First-principles data

Calculations on MnPtNi6 (P4/mmm) with PET-OMat-S (machine-learned potential) yield a cell volume per atom of 11.7 A^3/atom.
Calculations on ordered Hf0.5Ti0.5WSi2 (Pmm2) with SevenNet-0 (machine-learned potential) yield a cell volume per atom of 15.6 A^3/atom.
Calculations on 2H delafossite silver indium oxide (-2% biaxial strain in the (0001) plane) with DFT-LDA yield a cell volume per atom of 13.9 A^3/atom. As measured, unstrained AgInO2 (R-3m) has a volume of 14.63 Å³/atom (diffraction).
Calculations on ZrMoMn (Amm2) with GGA-PBE yield a cell volume per atom of 16.5 A^3/atom.
Calculations on thiospinel CoNi2S4 (Fd-3m) (-1% biaxial strain in the (100) plane) with PET-MAD-S 1.6 (machine-learned potential) yield a cell volume per atom of 14.3 A^3/atom.
Calculations on InGaNAs (R3m) (-3% biaxial strain in the (0001) plane) with GGA-PBE yield a cell volume per atom of 18.9 A^3/atom.
With MACE-MPA-0 (machine-learned potential), we obtain for yttrium tantalate (P-4m2) a cell volume per atom of 11.7 A^3/atom. Experiment gives YTaO4 (P2/c) a volume of 12.21 Å³/atom (diffraction).
Calculations on thallium bismuth selenide (R-3m) with LAK yield a cell volume per atom of 32.4 A^3/atom.
Calculations on WMo (Cmmm) (-1.6% uniaxial strain along [001]) with EAM (force field) yield a cell volume per atom of 15.7 A^3/atom.
Calculations on ordered Mg0.5Zn0.5Al2O4 (F-43m) (+0.75% biaxial strain in the (001) plane) with SevenNet-l3i5 (machine-learned potential) yield a cell volume per atom of 9.8 A^3/atom.
Calculations on Cd6S4SeTe (P3m1) with GGA-PBEsol yield a cell volume per atom of 26.6 A^3/atom.
Calculations on Zr3GeO8 (Amm2) with DFT-LDA yield a cell volume per atom of 10.7 A^3/atom. Experiment gives Zr3GeO8 (I-42m) a volume of 10.91 Å³/atom (diffraction).
Calculations on HfZr3WC5 (R3m) with PET-OMAD-S (machine-learned potential) yield a cell volume per atom of 12.0 A^3/atom.
Calculations on TiTaSiGe (Pmmm) (-3% biaxial strain in the (001) plane) with PET-OMat-S (machine-learned potential) yield a cell volume per atom of 15.6 A^3/atom.
With PBE+U, we obtain for Sr3Fe2O5F2 (I4/mmm) a cell volume per atom of 13.9 A^3/atom.
With GGA-PBE, we obtain for KZn4PO3 (P-6m2) a cell volume per atom of 16.3 A^3/atom.
With GGA-PBEsol, we obtain for WSiC2 (P3m1) (+0.75% biaxial strain in the (0001) plane) a cell volume per atom of 11.7 A^3/atom.
With GGA-PBEsol, we obtain for CeCu2SiGe (I4mm) (-1.6% biaxial strain in the (100) plane) a cell volume per atom of 15.9 A^3/atom.
With GGA-PBEsol, we obtain for cubic Na3SbSe4 (I-43m) (+1% biaxial strain in the (001) plane) a cell volume per atom of 25.7 A^3/atom. As measured, unstrained Na3SbSe4 (I-43m) has a volume of 26.38 Å³/atom (diffraction).
With DFT-LDA, we obtain for HgZn5STe5 (P3m1) a cell volume per atom of 26.5 A^3/atom.
Calculations on MnP-type NiSi (Pnma) with GGA-PBE yield a cell volume per atom of 12.2 A^3/atom. As measured, it has a volume of 12.15 Å³/atom (diffraction).
With MACE-MPA-0 (machine-learned potential), we obtain for ordered Sn0.25Ge0.25Si0.5O2 (Pmmm) a cell volume per atom of 9.6 A^3/atom.
With GGA-PBEsol, we obtain for AgTl4 (Im-3m) (at 2 GPa) a cell volume per atom of 28.2 A^3/atom.
Calculations on ordered Zr0.5Ti0.5Si0.5Ge0.5 (Pmmm) with r2SCAN meta-GGA yield a cell volume per atom of 17.1 A^3/atom.